Calculated properties

MnAuO2 (space group C2/m, no. 12) | WC (remark: not the ground state) | density of states within about 0.2 eV of the Fermi level 0.131 states/eV per atom | spin polarisation near the Fermi level 30.73 % | largest spin moment on one atom 3.441 μB
ZnAuYLa (space group F-43m, no. 216) | HSE06 | volume 25 Å³/atom
zinc sulfide (space group P3m1, no. 156), under biaxial strain of +1% in the (10-10) plane | HSE06 | volume 20 Å³/atom [measured: unstrained ZnS (4-layer polytype, P63mc): volume = 19.81 Å³/atom (diffraction)]
LuCsSe2 (space group P6_3/mmc, no. 194), keeping the CsLuS2 lattice | PBEsol | calculated smallest direct gap 2.166 eV
silicon diselenide (space group Ibam, no. 72) | HSE06 | calculated band gap 2.4 eV [measured: SiSe2 (phase not stated): band gap = 2.4 eV]
SiH3I (space group Pmn2_1, no. 31), keeping the SiH3Br lattice | rVV10 (remark: without LO-TO splitting) | highest zone-center phonon 2204 cm-1
Ag2CuZr (space group I-4m2, no. 119) | PET-OMAD-S (machine-learned potential) | elastic constant C44 59.57 GPa | Poisson's ratio (Hill average) 0.408
PbSnSSe (space group R-3m), -3% biaxial strain in the (0001) plane, other dimensions held | r²SCAN | energy relative to the unstrained cell 19.56 meV/atom | mean in-plane stress, positive in tension -4.119 GPa
Sr2Pd3Ge (space group R-3m) | PBEsol | lowest optical phonon at the zone centre (negative if imaginary) 86.43 cm⁻¹ | resistivity from phonons at 300 K (in the basal plane) 30.32 μΩ cm | resistivity from phonons at 300 K (along c) 14.84 μΩ cm | electron-phonon coupling constant λ 0.354 | electrons' mean free path at 300 K 7.993 nm
Cs6Au2I3Br (space group C2) | MN15 (remark: doubtful: it includes the strain energy of another functional's geometry) | energy of mixing from Cs3AuI2 and Cs3AuBr2 in the Immm structure 1.971 meV/atom
KTlRb2H4 (space group Cmmm, no. 65) | PBEsol | volume 23 Å³/atom
B3 beryllium sulfide, (111) in-plane biaxial strain of -1.5%, no out-of-plane cell relaxation | r²SCAN | energy relative to the unstrained cell 5.461 meV/atom | mean in-plane stress, positive in tension -4.029 GPa
CuInSb (space group P3m1) | HSE06 | calculated band gap 0.0 eV
BF2 (space group P2_1/c, no. 14), at 4 GPa | rVV10 | volume 11 Å³/atom [measured: BF2 (P21/c) at ambient pressure: volume = 14.07 Å³/atom (diffraction)]
Sc2Cu2STe3 (space group C2, no. 5), under biaxial strain of +0.5% in the (100) plane | r²SCAN | volume 24 Å³/atom
PbCsSbBr6 (space group P312, no. 149) | PBEsol | bulk modulus 10 GPa
Au2BaP4 (space group I4/mmm, no. 139) | PBEsol | formation energy -0.4 eV/atom
Ba3HfZr2O9 (space group P-3m1), +1.12% shear strain between [0001] and [11-20] | evGW0@r2SCAN | calculated band gap 5.1 eV
CoAuCu (space group P3m1), +3% biaxial strain in the (11-20) plane | EAM (force field) (remark: without LO-TO splitting) | highest zone-center phonon 212 cm-1
In2ScN3 (space group P3m1, no. 156), under biaxial strain of -2% in the (0001) plane | HSE06 | calculated smallest direct gap 1.698 eV
TaInTe4 (space group P2/c, no. 13) | PBEsol | lowest optical phonon at the zone centre (negative if imaginary) -29.59 cm⁻¹
CF5NS2 (space group P-1, no. 2), at 1 GPa | HSE06+D3(BJ) | calculated band gap 4.6 eV
Au3Na2KSbP (space group R3m, no. 160) | SOGGA11-X | calculated smallest direct gap 2.421 eV
La2Cr2O3S2 (space group I4/mmm) | PBEsol (remark: not the ground state) | formation energy -2.2 eV/atom